DFT results

DFT (r2SCAN) predicts that TlInCr2O8 [C2/m] has a magnetic moment of 0.0 μB per atom. r²SCAN+U predicts that SrCdFe2O5 [Cc] has a volume of 13 Å³ per atom. DFT (r2SCAN) predicts that copper aluminum diselenide [P-42c] has an electronic permittivity by r2SCAN of 6.95. As measured, CuAlSe2 (I-42d) has an electronic permittivity of 6.3 (298 K, from refractive index squared). DFT (r2SCAN) gives beryllium aluminum boride (BeAlB2) [P3m1] a shear modulus of 66 GPa and a Young's modulus of 168 GPa. PBE0 predicts that potassium hexafluoroantimonate [I4/m] has a magnetic moment of 0.0 μB per atom. DFT (PBE) gives Fe2ZrO3F4 [Pmna] a magnetic moment of 0.0 μB per atom. DFT (PBE) gives the Ti-Nb-Ga compound Ti2Nb7Ga [P4/mmm] a volume of 18 Å³ per atom. DFT (r2SCAN) predicts that MAX-phase CGeTi2 has a magnetic moment of 0.0 μB per atom. r²SCAN+rVV10 predicts that yttrium sulfide [Pnma] has a volume of 21 Å³ per atom. As measured, Y2S3 (P21/m) has a volume of 23.57 Å³/atom (293 K, diffraction). r²SCAN+rVV10 predicts that thorium osmium iodide (ThOsI) [P-3m1] has a calculated band gap of 0.0 eV. DFT (PBEsol) gives Zr8Fe4B [Fd-3m] a formation energy of -0.1 eV per atom. hybrid DFT (HSE06) predicts that CsBaBiPoO6 [F-43m] has a density of 7.88 g/cm³. DFT (PBE) predicts that Cs4FSb [I4_1/a] (spin polarisation off) has a volume of 55 Å³ per atom. DFT (r2SCAN) gives NpSeS [Cmcm] a states at Fermi level of 0.634 per eV per atom. DFT (r2SCAN) gives potassium iron copper antimonide (K2FeCuSb2) [P-4m2] a magnetic moment of 0.0 μB per atom. DFT (r2SCAN) predicts that the V-Mo-Zn-Al compound V2Mo3Zn8Al7 [I4/mmm] has a bulk modulus of 143 GPa. r²SCAN+U predicts that niobium molybdenum oxide (NbMoO4) [Cmmm] has a volume of 12 Å³ per atom. DFT (r2SCAN) predicts that lanthanum magnesium silicide (LaMgSi) [P4/nmm] has a formation energy of -0.6 eV per atom. DFT (r2SCAN) gives copper(I) telluride [C2/m] a formation energy of -0.1 eV per atom. Experiment gives Cu2Te (phase not stated) a formation enthalpy of -0.144 eV/atom (298.15 K). DFT (r2SCAN) predicts that Heusler Co2GaMn has a bulk modulus of 194 GPa. r²SCAN+U gives potassium ferrite [P2_12_12_1] a density of 3.29 g/cm³. r²SCAN+U predicts that nickel scandium oxide (NiScO3) [C2/m] has a density of 4.30 g/cm³. hybrid DFT (HSE06) predicts that Cs2Te3 [Cmc21] has a calculated band gap of 1.2 eV. DFT (r2SCAN) predicts that potassium beryllium hydride (K2Be5H12) [P1] has a formation energy of -0.2 eV per atom.